Calculated properties

cubic ZnS
functional: r2SCAN
density: 4.140 g/cm³
mean distance to the nearest neighbour: 2.333 Å
lattice constant a: 5.387 Å
shortest distance from Zn to another atom: 2.333 Å
experiment: density 4.09 g/cm³ (sphalerite), a = 5.41 Å (cubic, 300 K)

Heusler AlFe₂Mn (space group Fm-3m, cubic)
functional: PBEsol
remark: not the ground state
density: 7.239 g/cm³
mean distance to the nearest neighbour: 2.434 Å
lattice constant a: 5.621 Å
mean distance from the Fe site to its 8 nearest neighbours: 2.434 Å
experiment: a = 5.847 Å (X-ray diffraction)

SnPb2SeTe2 (space group Imm2)
functional: PBE
density: 7.171 g/cm³
mean distance to the nearest neighbour: 3.037 Å
lattice constant a: 4.527 Å
lattice constant b: 13.57 Å
lattice constant c: 6.541 Å
mean distance from the Pb site to its 6 nearest neighbours: 3.227 Å

Zn₃TeO₆ (space group R3, rhombohedral)
functional: PBEsol
density: 6.463 g/cm³
mean distance to the nearest neighbour: 1.969 Å
lattice constant a: 5.204 Å
lattice constant c: 13.79 Å
mean distance from the Zn site to its 6 nearest neighbours: 2.134 Å

B₂NAs (space group R3m, rhombohedral)
functional: PBE
density: 4.620 g/cm³
mean distance to the nearest neighbour: 1.726 Å
lattice constant a: 3.033 Å
lattice constant c: 14.96 Å
mean distance from the As site to its 4 nearest neighbours: 1.979 Å

CoRh2O4 (space group Fd-3m)
functional: PBEsol
density: 7.268 g/cm³
mean distance to the nearest neighbour: 1.971 Å
lattice constant a: 8.438 Å
mean distance from the Co site to its 4 nearest neighbours: 1.941 Å
experiment: a = 8.495 Å (spinel)

Pb2ZrSnO6 (space group I4mm)
functional: PBEsol
density: 8.511 g/cm³
mean distance to the nearest neighbour: 2.140 Å

HfMnO₃ (space group R-3, rhombohedral)
functional: PBE
density: 7.599 g/cm³
mean distance to the nearest neighbour: 2.061 Å
lattice constant a: 5.417 Å
lattice constant c: 14.52 Å
mean distance from the Hf site to its 6 nearest neighbours: 2.103 Å

NiCo₂Si₆ (space group Cmcm, orthorhombic)
functional: PBE
density: 4.926 g/cm³
mean distance to the nearest neighbour: 2.316 Å
lattice constant a: 5.372 Å
lattice constant b: 16.13 Å
lattice constant c: 5.371 Å

Al₂W (space group P6₃/mmc, hexagonal)
functional: PBEsol
density: 7.497 g/cm³
mean distance to the nearest neighbour: 2.531 Å
lattice constant a: 4.297 Å
lattice constant c: 13.17 Å
mean distance from the Al site to its 3 nearest neighbours: 2.600 Å

SnZnO₂ (space group P4mm, tetragonal)
functional: PBE+D3(BJ)
density: 5.358 g/cm³
mean distance to the nearest neighbour: 2.073 Å
lattice constant a: 3.883 Å
mean distance from the Zn site to its 4 nearest neighbours: 2.019 Å

MgSnP2C2 (space group Pmm2)
functional: PBEsol
density: 3.368 g/cm³
mean distance to the nearest neighbour: 1.968 Å
lattice constant a: 2.629 Å
lattice constant b: 5.055 Å
lattice constant c: 8.493 Å
mean distance from the Sn site to its 6 nearest neighbours: 2.767 Å

Ru₃W₄Ta (space group P4/mmm, tetragonal)
functional: r2SCAN
density: 16.46 g/cm³
mean distance to the nearest neighbour: 2.719 Å
lattice constant a: 2.794 Å
lattice constant c: 15.76 Å
mean distance from the Ru site to its 8 nearest neighbours: 2.739 Å

CSi₁₁ (space group Cm, monoclinic)
functional: PBEsol
density: 2.451 g/cm³
mean distance to the nearest neighbour: 2.201 Å
lattice constant a: 13.81 Å
lattice constant b: 3.691 Å
lattice constant c: 8.883 Å
β of the conventional cell: 106.2 °

zinc blende BP (space group F-43m, cubic)
functional: PBEsol
density: 3.003 g/cm³
mean distance to the nearest neighbour: 1.958 Å
lattice constant a: 4.521 Å
shortest distance from B to another atom: 1.958 Å
experiment: density 2.89 g/cm³, a = 4.538 Å (sphalerite, 298 K, low-temperature form)

Al₂CuNi₃ (space group P-6m2, hexagonal)
functional: PBE
density: 6.790 g/cm³
mean distance to the nearest neighbour: 2.400 Å
lattice constant a: 4.059 Å
lattice constant c: 5.031 Å
mean distance from the Al site to its 11 nearest neighbours: 2.547 Å

Al₂S₃ (space group R-3c, rhombohedral)
functional: PBEsol
density: 2.909 g/cm³
mean distance to the nearest neighbour: 2.374 Å
lattice constant a: 6.031 Å
lattice constant c: 16.32 Å
mean distance from the Al site to its 6 nearest neighbours: 2.411 Å
experiment: density 2.36 g/cm³ (γ)

InB₄Sb₅ (space group R3m, rhombohedral)
functional: PBEsol
density: 6.119 g/cm³
mean distance to the nearest neighbour: 2.330 Å
lattice constant a: 3.636 Å
lattice constant c: 54.51 Å
mean distance from the B site to its 4 nearest neighbours: 2.249 Å

ScTaO4 (space group P-4m2)
functional: PBEsol
density: 7.725 g/cm³
mean distance to the nearest neighbour: 2.010 Å
lattice constant a: 3.480 Å
lattice constant c: 5.145 Å
mean distance from the Ta site to its 4 nearest neighbours: 1.973 Å

SrBaTi2O6 (space group Pmm2)
functional: PBEsol
density: 5.641 g/cm³
mean distance to the nearest neighbour: 2.074 Å
lattice constant a: 3.928 Å
lattice constant b: 7.851 Å
lattice constant c: 3.978 Å
mean distance from the Ti site to its 6 nearest neighbours: 1.974 Å

LiAgSe (space group F-43m)
functional: PBEsol
density: 5.546 g/cm³
mean distance to the nearest neighbour: 2.661 Å
lattice constant a: 6.145 Å
mean distance from the Se site to its 8 nearest neighbours: 2.661 Å

Nb2CS MAX phase (space group P63/mmc)
functional: PBEsol
density: 7.162 g/cm³
mean distance to the nearest neighbour: 2.288 Å
lattice constant a: 3.265 Å
lattice constant c: 11.55 Å
mean distance from the Nb site to its 3 nearest neighbours: 2.187 Å
experiment: a = 3.297, c = 11.547 Å (300 K, powder XRD)

ordered In₀.₁₂₅Al₀.₈₇₅N (space group Cm, monoclinic)
functional: PBEsol
density: 3.916 g/cm³
mean distance to the nearest neighbour: 1.902 Å
lattice constant a: 10.17 Å
lattice constant b: 6.328 Å
lattice constant c: 5.478 Å
β of the conventional cell: 90.14 °

CsCl-type RbI (space group Pm-3m)
functional: PBE
density: 3.899 g/cm³
mean distance to the nearest neighbour: 3.888 Å
lattice constant a: 4.489 Å
mean distance from the Rb site to its 8 nearest neighbours: 3.888 Å
experiment: RbI (NaCl type, Fm-3m): density 3.55 g/cm³

Pb₆C₅ (space group C2/m, monoclinic)
functional: PBEsol
density: 11.19 g/cm³
mean distance to the nearest neighbour: 2.453 Å
lattice constant a: 6.205 Å
lattice constant b: 10.70 Å
lattice constant c: 6.190 Å
β of the conventional cell: 109.7 °

Sn₂AlNi₆ (space group P-62m, hexagonal)
functional: PBE
density: 8.368 g/cm³
mean distance to the nearest neighbour: 2.458 Å
lattice constant a: 6.942 Å
lattice constant c: 2.931 Å
mean distance from the Al site to its 9 nearest neighbours: 2.428 Å

ordered In₀.₅Ga₀.₅Bi (space group P3m1, trigonal)
functional: PBEsol
density: 7.196 g/cm³
mean distance to the nearest neighbour: 2.789 Å
lattice constant a: 4.600 Å
lattice constant c: 7.587 Å
mean distance from the Bi site to its 4 nearest neighbours: 2.828 Å

Fe₄Ti₂GeC (space group R-3m, rhombohedral)
functional: PBEsol
density: 7.911 g/cm³
mean distance to the nearest neighbour: 2.272 Å
lattice constant a: 3.933 Å
lattice constant c: 18.98 Å
mean distance from the Ge site to its 14 nearest neighbours: 2.598 Å

GaIn₅SbAs₅ (space group P3m1, trigonal)
functional: r2SCAN
density: 5.522 g/cm³
mean distance to the nearest neighbour: 2.614 Å
lattice constant a: 4.323 Å
lattice constant c: 21.18 Å
mean distance from the Sb site to its 4 nearest neighbours: 2.699 Å

In₃YN₄ (space group C2/m, monoclinic)
functional: PBEsol
density: 7.808 g/cm³
mean distance to the nearest neighbour: 2.325 Å
lattice constant a: 14.60 Å
lattice constant b: 3.341 Å
lattice constant c: 10.99 Å
β of the conventional cell: 129.1 °

V₂N (space group R-3m, rhombohedral)
functional: PBEsol
density: 6.220 g/cm³
mean distance to the nearest neighbour: 1.974 Å
lattice constant a: 2.826 Å
lattice constant c: 13.42 Å
mean distance from the V site to its 3 nearest neighbours: 1.974 Å
experiment: V2N (hexagonal, P-31m): density 5.99 g/cm³ (theoretical density)

ordered CuCl₀.₂Br₀.₈ (space group I4/mmm, tetragonal)
functional: PBE
density: 5.795 g/cm³
mean distance to the nearest neighbour: 2.583 Å
lattice constant a: 3.813 Å
lattice constant c: 26.52 Å
mean distance from the Cu site to its 6 nearest neighbours: 2.682 Å